Computed values

According to GW (G0W0@r2SCAN), PtTi4S10 [C2/m] (using the Sn4PtS10 cell parameters) has a theoretical lowest direct bandgap of 1.471 eV.
According to SOGGA11-X, CsIF2 [P6_3/mmc] has a theoretical lowest direct bandgap of 5.766 eV.
According to rVV10, C7H5BrO2 [P21] has a theoretical lowest direct bandgap of 2.222 eV.
Experimentally, SrHfO3 (Pnma) has a band gap of 6.1 eV (film, spectroscopic ellipsometry). At the M08-SO level, strontium hafnate [Cmcm] shows a theoretical lowest direct bandgap of 8.446 eV.
At the LMBJ level, CSe [Pnma] shows a theoretical lowest direct bandgap of 3.971 eV.
At the HSE06@PBE level, LaCsS2 [R-3m] (+1.6% equibiaxial strain in (11-20), other strain components zero) shows a theoretical lowest direct bandgap of 3.640 eV.
At the vdW-DF3-opt2 level, Zr2TiS3Se3 [R3] (+1% uniaxial strain along [11-20], other dimensions held) shows a theoretical lowest direct bandgap of 0.648 eV.
Measurements on Kr (Fm-3m) find a band gap of 11.6 eV (exciton series limit in absorption and reflection). At the HSE12 level, face-centered cubic krypton shows a theoretical lowest direct bandgap of 9.135 eV.
According to GGA-PBEsol, Cd4ZnSe5 [I-4] (-3.6% biaxial strain in the (001) plane, other dimensions held) has a theoretical lowest direct bandgap of 0.705 eV.
At the HSE level, K2Ga3 [I4/mmm] shows a theoretical lowest direct bandgap of 0.869 eV.
At the HSE06+D3 level, CSe2 [P42/mnm] (at 0.5 GPa) shows a theoretical lowest direct bandgap of 2.970 eV.
At the r2SCANh level, ytterbium(II) iodide [Pnnm] ([001], [100] shear strain component = +1.8%) (remark: 4f levels left out) shows a theoretical lowest direct bandgap of 4.714 eV and a median of the energy distribution of optical transitions of 8.023 eV.
At the M05-2X level, PdSrCl6 [R-3m] (remark: doubtful: the run may have ended in a false, metastable or unconverged electronic or spin state) shows a theoretical lowest direct bandgap of 4.293 eV.
According to HSE, Mg3Zn3S4Se2 [P3m1] (+1% uniaxial strain along [1-100]) has a theoretical lowest direct bandgap of 3.036 eV, a harmonic mean of the directional hole effective masses of 0.530 m_e, a ΔE vs. the undeformed cell of 0.431 meV atom⁻¹ and a σ_uniaxial (tensile > 0) of 0.679 GPa.
According to DD-PBE0, ordered Ba0.5Sr0.5GeSe2 [P2/m] (using the BaSrSn2Se4 cell parameters) has a theoretical lowest direct bandgap of 1.840 eV.
At the r²SCAN level, VAg2NaS3Se [Cm] shows a theoretical lowest direct bandgap of 0.896 eV.
At the HSE level, Al6BP7 [R3m] shows a theoretical lowest direct bandgap of 1.907 eV.
According to GGA-PBEsol, Sc2Se2Te [Immm] (biaxially strained by +1% in the (001) plane) has a theoretical lowest direct bandgap of 1.131 eV.
According to HSE06@PBE, ordered SnS1.5Se0.5 [P3m1] (biaxially strained by +1% in the (0001) plane) has a theoretical lowest direct bandgap of 1.876 eV.
According to rev-vdW-DF2, PSF3 [Pmn21] (at 4 GPa) has a theoretical lowest direct bandgap of 4.232 eV.
At the GGA-PBEsol level, ZrCu2BeS4 [I-42m] shows a theoretical lowest direct bandgap of 1.293 eV.
According to HISS+SOC, Tl2BaSe2O8 [R-3m] has a theoretical lowest direct bandgap of 5.920 eV, a harmonic mean of the directional hole effective masses of 3.286 m_e, a G_H of 4.64 GPa, an E_VRH of 13.16 GPa, an elastic tensor component C11 of 34.64 GPa and an elastic tensor component C12 of 32.61 GPa.
At the HSE level, BiSr2SbO6 [R-3] (at p = 12 GPa) shows a theoretical lowest direct bandgap of 4.314 eV and a harmonic mean of the directional hole effective masses of 0.928 m_e.
According to HSEsol, PbSr2B3P3O15 [C2] (+1% [100] uniaxial strain) has a theoretical lowest direct bandgap of 6.726 eV.
At the rSCAN level, lanthanum antimonide [F-43m] shows a theoretical lowest direct bandgap of 1.489 eV.
At the SOGGA level, C22H10Cl4N2 [P-1] (at p = 1 GPa) shows a theoretical lowest direct bandgap of 1.371 eV.
At the optB88-vdW level, Ga4P3Bi [I-42m] shows a theoretical lowest direct bandgap of 0.165 eV.
According to PBEsol0, ordered In0.875Ga0.125Te0.375Se0.625 [P3m1] (at p = 3 GPa) has a theoretical lowest direct bandgap of 1.206 eV.
According to HSE06+D3, Bi3SbSeTe5 [Pm] (+0.5% biaxial strain in the (001) plane) has a theoretical lowest direct bandgap of 0.552 eV, a ΔE vs. the undeformed cell of 0.348 meV atom⁻¹ and a direction-averaged in-plane stress σ_ip (positive for tension) of 0.353 GPa.
At the SG4 level, LuCaLiF6 [P3] (+1.6% [1-100] uniaxial strain) shows a theoretical lowest direct bandgap of 7.790 eV.
As measured, BaCrO4 (Pnma) at ambient pressure has a band gap of 2.63 eV (powder, UV-visible diffuse reflectance). At the DFT-LDA level, barium chromate [I4_1/a] (at p = 2.5 GPa) shows a theoretical lowest direct bandgap of 2.761 eV.
At the MS-PBEl level, SbVO4 [I4_1/a] shows a theoretical lowest direct bandgap of 1.444 eV.